r²SCAN run on Ba2SrTi3O9 (space group Amm2), ε_[100] = -2.25%, uniaxial finished: volume = 13 Å³ per atom
GGA-PBEsol run on PtCoNiSi6 (space group P3m1), P = 4.5 GPa finished: volume = 13 Å³ per atom
HSE06@PBE run on GaAlN2 (space group P3m1), biaxially strained by +1% in the (0001) plane, cell otherwise fixed finished: computed band gap = 4.1 eV
GGA-PBE run on BaSrNCl (space group R3m) finished: volume = 26 Å³ per atom
r²SCAN run on FePt (space group Pm-3m) (remark: not the ground state) finished: density of states within about 0.2 eV of the Fermi level = 1.078 states/eV per atom, spin polarisation near the Fermi level = -73.65 %, largest spin moment on one atom = 3.308 μB [expt.: FePt (P4/mmm): ordered moment 2.8 μB (for Fe, by neutron diffraction, on a bulk sample)]
WC run on cubic LaTiO3, +2.4% (001) biaxial strain finished: computed band gap = 0.0 eV [expt.: unstrained LaTiO3 (Pnma): band gap 0.1 eV (300 K, optical conductivity)]
GGA-PBEsol run on HfTi2VO8 (space group P-4m2) finished: energy of formation = -3.1 eV per atom
LDA run on GaAlSe3 (space group R32) (remark: without LO-TO splitting) finished: top optical phonon = 312 cm⁻¹
SevenNet-l3i5 (machine-learned potential) run on HfTi4N5 (space group Immm), at 4 GPa finished: volume = 10 Å³ per atom
r²SCAN run on SnSi4C5 (space group Imm2) finished: volume = 11 Å³ per atom
r²SCAN+rVV10 run on GePS3 (space group Pc) finished: energy of formation = -0.4 eV per atom
LDA run on In4PN3 (space group P-43m) (remark: doubtful) finished: Vickers hardness (empirical estimate) = 5.778 GPa, longitudinal speed of sound in a polycrystal = 5.085 km/s, transverse speed of sound in a polycrystal = 2.464 km/s, elastic Debye temperature = 317.4 K
PBE+U run on MnB4O7 (space group Pmn2_1) finished: volume = 8 Å³ per atom
rSCAN run on V4CN3 (space group P3m1), P = 4.5 GPa finished: density of states within about 0.2 eV of the Fermi level = 0.652 states/eV per atom
GGA-PBE run on NbTa5IrPt (space group Pmm2) finished: density of states within about 0.2 eV of the Fermi level = 0.732 states/eV per atom
LDA run on Ge3Si3N8 (space group C2) (remark: doubtful) finished: hole mass (harmonic mean over directions) = 1.338 m_e